First-principles data

With SevenNet-l3i5 (machine-learned potential), we obtain for MnNi$_{2}$Co in I4/mmm a c$_{44}$ of 124.6 GPa and a Poisson's ratio (Hill) of 0.323.
Calculations on LiYbCu$_{2}$P$_{2}$ in P-3m1 with PBEsol yield a c$_{44}$ of 52.02 GPa, a Poisson's ratio (Hill) of 0.245, a polycrystalline P-wave velocity of 4.981 km s⁻¹, an aggregate shear-wave velocity V$_{S}$ of 2.893 km s⁻¹ and a Debye temperature from elastic constants of 394.2 K.
With SevenNet-l3i5 (machine-learned potential), we obtain for Hf$_{5}$MoNi$_{4}$ in P4/mmm (on the lattice of Hf5MoRu4) a c$_{44}$ of 24.02 GPa, a Poisson's ratio (Hill) of 0.391, a polycrystalline P-wave velocity of 3.815 km s⁻¹, an aggregate shear-wave velocity V$_{S}$ of 1.613 km s⁻¹ and a Debye temperature from elastic constants of 209.7 K.
Calculations on Fe2CoNi in P4/mmm with MACE-MPA-0 (machine-learned potential) yield a c$_{44}$ of 126.3 GPa and a Poisson's ratio (Hill) of 0.351.
Calculations on In$_{2}$Al$_{4}$P$_{3}$As$_{3}$ in P3m1 with PET-OMAD-S (machine-learned potential) yield a c$_{44}$ of 28.80 GPa, a Poisson's ratio (Hill) of 0.292, an empirical-model Hv of 5.036 GPa, a polycrystalline P-wave velocity of 5.395 km s⁻¹, an aggregate shear-wave velocity V$_{S}$ of 2.926 km s⁻¹ and a Debye temperature from elastic constants of 340.4 K.
Calculations on RhCo3O in Pm-3m with PBEsol yield a c$_{44}$ of 81.96 GPa, a largest local spin magnetic moment μ$_{spin}$ of 1.566 μB, a Poisson's ratio (Hill) of 0.326, a polycrystalline P-wave velocity of 6.094 km s⁻¹, an aggregate shear-wave velocity V$_{S}$ of 3.095 km s⁻¹ and a Debye temperature from elastic constants of 470.1 K.
Calculations on NiCo3Al4 in P4/mmm with PET-OMat-S (machine-learned potential) yield a c$_{44}$ of 133.6 GPa, a Poisson's ratio (Hill) of 0.298, a polycrystalline P-wave velocity of 6.727 km s⁻¹, an aggregate shear-wave velocity V$_{S}$ of 3.611 km s⁻¹ and a Debye temperature from elastic constants of 528.5 K.
With SevenNet-l3i5 (machine-learned potential), we obtain for CoNi2In in I-4m2 (remark: doubtful: it relaxed to a cell whose proportions differ from the given one's by over 8%) a c$_{44}$ of 83.16 GPa, a Poisson's ratio (Hill) of 0.359, a polycrystalline P-wave velocity of 4.780 km s⁻¹, an aggregate shear-wave velocity V$_{S}$ of 2.239 km s⁻¹ and a Debye temperature from elastic constants of 319.1 K.
With MACE-MPA-0 (machine-learned potential), we obtain for HfRh$_{4}$Ag$_{2}$Si in P4/mmm (on the lattice of HfRh4Zn2Si) a c$_{44}$ of 106.3 GPa, a Poisson's ratio (Hill) of 0.390, a polycrystalline P-wave velocity of 5.546 km s⁻¹, an aggregate shear-wave velocity V$_{S}$ of 2.352 km s⁻¹ and a Debye temperature from elastic constants of 326.6 K.
With PET-OMAD-S (machine-learned potential), we obtain for BeZn$_{3}$S$_{3}$Se in P3m1 a c$_{44}$ of 30.93 GPa, a Poisson's ratio (Hill) of 0.292, a polycrystalline P-wave velocity of 5.427 km s⁻¹, an aggregate shear-wave velocity V$_{S}$ of 2.941 km s⁻¹ and a Debye temperature from elastic constants of 368.3 K.
With MACE-MPA-0 (machine-learned potential), we obtain for Sc$_{3}$O in P6$_{3}$22 a c$_{44}$ of 53.36 GPa, a Poisson's ratio (Hill) of 0.265, a polycrystalline P-wave velocity of 6.939 km s⁻¹, an aggregate shear-wave velocity V$_{S}$ of 3.921 km s⁻¹ and a Debye temperature from elastic constants of 497.6 K.
With r²SCAN, we obtain for ordered MnGa$_{0.2}$Al$_{0.8}$ in P4/mmm (remark: doubtful: the cell is unstable against strain in DFT) a c$_{44}$ of 109.3 GPa and a Poisson's ratio (Hill) of 0.304.
With SevenNet-l3i5 (machine-learned potential), we obtain for NbMo$_{5}$Ir$_{2}$ in P-4m2 a c$_{44}$ of 45.55 GPa, a Poisson's ratio (Hill) of 0.384, a polycrystalline P-wave velocity of 5.260 km s⁻¹, an aggregate shear-wave velocity V$_{S}$ of 2.285 km s⁻¹ and a Debye temperature from elastic constants of 305.1 K.
Experimentally, Ag (Fm-3m) has a C44 of 45.5 GPa (fcc, single crystal), a Poisson's ratio of 0.38 (fcc), a longitudinal speed of sound of 3.6 km/s (approximate), a transverse speed of sound of 1.61 km/s (polycrystal, 295 K) and a Debye temperature of 216 K (290 K, from elastic constants). With r²SCAN, we obtain for Ag a c$_{44}$ of 45.96 GPa, a Poisson's ratio (Hill) of 0.369, a polycrystalline P-wave velocity of 3.742 km s⁻¹, an aggregate shear-wave velocity V$_{S}$ of 1.705 km s⁻¹ and a Debye temperature from elastic constants of 221.2 K.
With MACE-MPA-0 (machine-learned potential), we obtain for Ni$_{8}$Si in I4/mmm a c$_{44}$ of 126.2 GPa, a Poisson's ratio (Hill) of 0.323, a polycrystalline P-wave velocity of 6.144 km s⁻¹, an aggregate shear-wave velocity V$_{S}$ of 3.143 km s⁻¹ and a Debye temperature from elastic constants of 473.8 K.
With PBEsol, we obtain for CrRh2Ni9 in P4/mmm a c$_{44}$ of 147.3 GPa, a Poisson's ratio (Hill) of 0.304, a polycrystalline P-wave velocity of 6.194 km s⁻¹, an aggregate shear-wave velocity V$_{S}$ of 3.285 km s⁻¹ and a Debye temperature from elastic constants of 491.2 K.
With r²SCAN, we obtain for NiMn$_{2}$TiO$_{6}$ in R3 a c$_{44}$ of 78.54 GPa, a largest local spin magnetic moment μ$_{spin}$ of 4.125 μB, a Poisson's ratio (Hill) of 0.306, a polycrystalline P-wave velocity of 7.704 km s⁻¹, an aggregate shear-wave velocity V$_{S}$ of 4.075 km s⁻¹ and a Debye temperature from elastic constants of 630.1 K.
With SevenNet-0 (machine-learned potential), we obtain for Eu$_{2}$Zn$_{7}$Al in P-4m2 a c$_{44}$ of 17.33 GPa, a Poisson's ratio (Hill) of 0.393, a polycrystalline P-wave velocity of 3.188 km s⁻¹, an aggregate shear-wave velocity V$_{S}$ of 1.338 km s⁻¹ and a Debye temperature from elastic constants of 166.9 K.
Calculations on Mo2Co3Si in P63/mmc (on the lattice of Mn2Co3Si) with PBEsol yield a c$_{44}$ of 150.4 GPa, a Poisson's ratio (Hill) of 0.276, a polycrystalline P-wave velocity of 7.666 km s⁻¹, an aggregate shear-wave velocity V$_{S}$ of 4.263 km s⁻¹ and a Debye temperature from elastic constants of 629.1 K.
Calculations on Lu$_{2}$CoCuO$_{6}$ in R-3 with PET-OMat-S (machine-learned potential) yield a c$_{44}$ of 25.13 GPa, a Poisson's ratio (Hill) of 0.366, a polycrystalline P-wave velocity of 4.347 km s⁻¹, an aggregate shear-wave velocity V$_{S}$ of 1.999 km s⁻¹ and a Debye temperature from elastic constants of 304.4 K.
Calculations on MgNi$_{2}$Al in P4/mmm with MACE-MPA-0 (machine-learned potential) yield a c$_{44}$ of 84.48 GPa, a Poisson's ratio (Hill) of 0.298, a polycrystalline P-wave velocity of 5.810 km s⁻¹, an aggregate shear-wave velocity V$_{S}$ of 3.115 km s⁻¹ and a Debye temperature from elastic constants of 440.4 K.
With GFN1-xTB (tight binding), we obtain for Ag$_{8}$Ga in I4/mmm a c$_{44}$ of 26.49 GPa, a Poisson's ratio (Hill) of 0.418, a polycrystalline P-wave velocity of 3.613 km s⁻¹, an aggregate shear-wave velocity V$_{S}$ of 1.352 km s⁻¹ and a Debye temperature from elastic constants of 172.2 K.
With MACE-MPA-0 (machine-learned potential), we obtain for In$_{2}$BiSe in R-3m a c$_{44}$ of 23.54 GPa, a Poisson's ratio (Hill) of 0.379, a polycrystalline P-wave velocity of 2.624 km s⁻¹, an aggregate shear-wave velocity V$_{S}$ of 1.158 km s⁻¹ and a Debye temperature from elastic constants of 127.4 K.
Calculations on ordered NaCdP$_{0.5}$Sb$_{0.5}$ in R3m with PET-OMat-S (machine-learned potential) yield a c$_{44}$ of 20.01 GPa, a Poisson's ratio (Hill) of 0.300, a polycrystalline P-wave velocity of 3.564 km s⁻¹, an aggregate shear-wave velocity V$_{S}$ of 1.906 km s⁻¹ and a Debye temperature from elastic constants of 214.9 K.